Calculated properties

[DFT (r2SCAN)] TcSrO3 (space group Pm-3m, no. 221): bulk modulus = 191 GPa
[r2SCAN+rVV10] niobium dioxide (space group Cmmm, no. 65): volume = 11.7 Å³/atom; vs experiment: NbO2 (I41/a): volume 11.69 Å³/atom (diffraction)
[r2SCAN+rVV10 with the gap of HSE06, with independent particles] LiGe3N4 (space group Imm2, no. 44): film's extinction coefficient k at 193 nm = 0.88, film's refractive index n at 193 nm = 2.41
[DFT (r2SCAN)] Sr2Se7O16 (space group P1, no. 1): net moment = 0.00 μB/atom
[r2SCANh] ReMg4LiC4 (space group Pmmn, no. 59): calculated band gap = 1.61 eV
[r2SCAN, harmonic] NaLi4F5 (space group Cmc21): top of the phonon spectrum by r2SCAN = 663 cm⁻¹, lowest phonon among the waves that double the cell (negative if imaginary) by r2SCAN = 42 cm⁻¹, ratio of the lowest phonon gap's upper edge to its lower (1 if there is no gap) by r2SCAN = 1.09, harmonic heat capacity per volume at 298 K by r2SCAN = 3.06 MJ/(m³·K)
[DFT (r2SCAN)] Ti4GeB2N2 (space group P-6m2, no. 187): volume = 10.6 Å³/atom
[r2SCAN+rVV10] TaHfMgDy4LiO12 (space group P-1, no. 2) (remark: 4f moments left out): net moment = 0.00 μB/atom
[hybrid DFT (HSE06)] SnZnO2 (space group Pca2_1, no. 29), carriers: electrons: electron mass in HSE06, in the lightest direction = 0.57 mₑ, electron mass in HSE06, in the heaviest direction = 1.49 mₑ, assured density-of-states mass of the electrons in HSE06 = 0.73 mₑ, complexity factor of the electrons in HSE06 = 2.9, assured complexity factor of the electrons in HSE06 = 1.1, least vertical distance from the electrons' band to the next, near its edge, in HSE06 = 0.06 eV
[PBEsol, with the gap widened to HSE06's] tetragonal AgI (space group P4/nmm), carriers: both: electronic permittivity with the gap widened to HSE06's = 5.1, static permittivity with the gap widened to HSE06's = 9.7
[DFT (r2SCAN)] LaCa4N3 (space group R-3m, no. 166), spin-orbit: if heavy: resistivity at 300 K of a square wire 8 nm wide in r2SCAN, with any correction for spin-orbit coupling = 29.3 μΩ cm
[r2SCAN with independent particles and G0W0's gap, at long wavelengths] HfDy16CaSe8S19 (space group Cm, no. 8), gap: G0W0, wavelength: 589, thickness: 500: long-wave refractive index by independent particles = 2.32, long-wave birefringence by independent particles = 0.113
[DFT (r2SCAN)] Ni2B (space group I4/mcm), (332) surface, no spin: surface energy = 2.54 J/m2
[DFT (r2SCAN)] GaNbO4 (space group P21/c): energy of formation = -2.50 eV/atom
[hybrid DFT (HSE06)] kesterite CZGSe: calculated band gap = 1.05 eV; vs experiment: band gap 1.38 eV (powder, diffuse reflectance)
[an independent-particle absorption spectrum with spin-orbit coupling (r2SCAN, with HSE06's shift)] SnCaTe2 (space group C2/c, no. 15), gap: HSE06, wavelength: 1064, thickness: 500: calculated height of the onset of absorption above the band gap with spin-orbit coupling = 0.08 eV, refractive index at 1064 nm with spin-orbit coupling = 3.99, birefringence at 1064 nm with spin-orbit coupling = 0.084